GFN1-xTB (tight binding) predicts that ordered NiGe₀.₂₅Si₀.₇₅ [Pm] (+1.6% (001) biaxial strain) (remark: doubtful: it relaxed to a cell whose proportions differ from the given one's by over 8%) has an energy relative to the unstrained cell of 2.830 meV/atom and a mean in-plane stress, positive in tension of 2.045 GPa. optB86b-vdW predicts that ZrSiC₂ [Cm] (at 6 gigapascals) has a theoretical band gap of 0.25 eV. DFT-PBEsol gives ordered Sn₁.₅Ge₁.₅N₄ [P6̄] a lattice constant a of 8.412 Å, a lattice constant c of 3.243 Å, a density of 5.733 g/cm³, a mean distance to the nearest neighbour of 1.897 Å, a shortest distance from N to its first shell of neighbours of 1.837 Å and a longest distance from N to its first shell of neighbours of 2.089 Å. DFT-PBE gives YLuAl6O12 [P1] a formation energy of -3.02 eV/atom. DFT-PBE gives Pt [Fm-3m] a density of states within about 0.2 eV of the Fermi level of 1.883 states/eV per atom, a mean Fermi velocity of 4.075 10⁵ m/s, a shear modulus (Hill average) of 56.32 GPa, a Young's modulus (Hill average) of 157.3 GPa, an elastic constant C12 of 223.0 GPa and an elastic constant C44 of 65.50 GPa. In experiments on it, the shear modulus is 61 GPa (fcc), the Young's modulus is 168 GPa (isotropic), the C12 is 251 GPa (fcc) and the C44 is 76.5 GPa (single crystal, 300 K). DFT (LDA) predicts that K₂TeCl₃I₃ [R3m] has a mean electron effective mass of 0.44 m_e. DFT-PBEsol predicts that cubic TiSrO₃ (at 2 gigapascals) has a volume of 11.7 Å³/atom. Measurements on TiSrO3 (Pm-3m) at ambient pressure find a volume of 11.91 Å³/atom (diffraction). PBE+D3 predicts that LaPb3 [Pm-3m] (on the lattice of LaIn3) (remark: doubtful) has a density of states within about 0.2 eV of the Fermi level of 0.578 states/eV per atom and a mean Fermi velocity of 5.689 10⁵ m/s. HSE06@PBE gives ordered AlTe₀.₃₇₅Se₀.₃₇₅S₀.₂₅ [Pm] (same cell size and shape as Ga₈Te₃Se₃S₂) a theoretical band gap of 1.31 eV. DFT-PBE gives Al₂LuYO₆ [P3̄m1] (-1% (0001) biaxial strain) an energy relative to the unstrained cell of 1.849 meV/atom and a mean in-plane stress, positive in tension of -2.483 GPa. DFT-r2SCAN gives ZrSe [P6₃/mmc] a theoretical band gap of 0.00 eV. DFT-PBE predicts that Cr₃CN₂ [Immm] has a net magnetic moment of 0.75 μB/atom. DFT-PBEsol predicts that SnGe3Te4 [R-3m] (+1.6% biaxial strain in the (10-10) plane) has a strain normal to the (10-10) plane of -1.126 %. DFT-PBE predicts that ScLa₃Br₃ [Pm3̄m] (same cell size and shape as La₃GaBr₃) has a theoretical band gap of 0.00 eV. revTPSS gives Co₃Pd₂MoSi₃ [Amm2] (remark: doubtful: it includes the strain energy of another functional's geometry) a formation energy of -0.51 eV/atom. rSCAN gives a freestanding sheet of ordered Sn₀.₅Ge₀.₅Se₀.₅Te₀.₅ (remark: doubtful) an electron affinity of 3.34 eV. DFT-PBE gives ordered Zr₀.₂₅Ti₀.₇₅Si [Pmmm] a density of states within about 0.2 eV of the Fermi level of 0.575 states/eV per atom. optB88-vdW gives TaNbW2 [C2/m] (C2/m order with 67% unlike pairs) a formation energy of -0.06 eV/atom. RPBE predicts that B1 NaBr (at 1.5 gigapascals) has a hole mass (harmonic mean over directions) of 1.113 m_e. DFT-PBE gives Al₂Hf₄CO [P3̄m1] (remark: doubtful: it includes the strain energy of another functional's geometry) a formation energy of -1.00 eV/atom. DFT-PBEsol predicts that NbCrS₄ [Cmmm] has a density of states within about 0.2 eV of the Fermi level of 0.509 states/eV per atom, a spin polarisation near the Fermi level of 22.59 % and a largest spin moment on one atom of 2.119 μB. PET-OMAD-S (machine-learned potential) gives Sr4IBr7 [Cm] a bulk modulus of 14 GPa. DFT-PBEsol gives Ba2TiOF6 [Cc] (+1.5% uniaxial strain along [010]) an energy relative to the unstrained cell of 0.609 meV/atom and a uniaxial stress, positive in tension of 0.875 GPa. DFT-PBEsol gives SiSnO4 [P-4m2] (remark: doubtful: the cell is unstable against strain in DFT) an elastic constant C11 of 194.2 GPa, an elastic constant C12 of 296.0 GPa, an elastic constant C13 of 94.12 GPa, an elastic constant C33 of 55.78 GPa and an elastic constant C44 of -16.89 GPa. GW (G₀W₀@PBE) gives ordered InSe₀.₇₅S₀.₂₅ [P3m1] a theoretical band gap of 1.01 eV. WC predicts that Mg2STe [P3m1] (+1.2% biaxial strain in the (11-20) plane) has a theoretical band gap of 1.26 eV. GFN1-xTB (tight binding) predicts that α-Si₃N₄ [P31c] (-0.75% (0001) biaxial strain) has a volume of 11.3 Å³/atom. Experimentally, unstrained Si3N4 (P31c) has a volume of 10.49 Å³/atom (diffraction). DFT-HSE06 predicts that ScTaO4 [P-4m2] has a theoretical band gap of 4.17 eV. MACE-MPA-0 (machine-learned potential) gives Ge₂Bi₂Te₅ [Cm] a lowest optical phonon at the zone centre (negative if imaginary) of -84.75 cm⁻¹. DFT-PBEsol predicts that ordered Ga₀.₇₅Al₀.₂₅As [P3m1] (uniaxial strain ∥ [0001]: +0.75%) has a mean transverse strain of -0.136 %. HSE06@PBE gives GaAlSb2 [P-4m2] a theoretical band gap of 0.87 eV. DFT-PBE gives AgRbBr₂ [P3̄m1] a mean electron effective mass of 0.30 m_e.